{"compound": "scandium vanadate (ScVO4)", "space_group": "Cmcm", "method": "HSE06", "V/N [Å^3/atom]": 13.1, "experiment": "ScVO4 (I41/amd): volume = 11.72 Å³/atom (diffraction)"}
{"compound": "MoPt", "space_group": "Pmma", "method": "r2SCAN+rVV10", "V/N [Å^3/atom]": 15.0}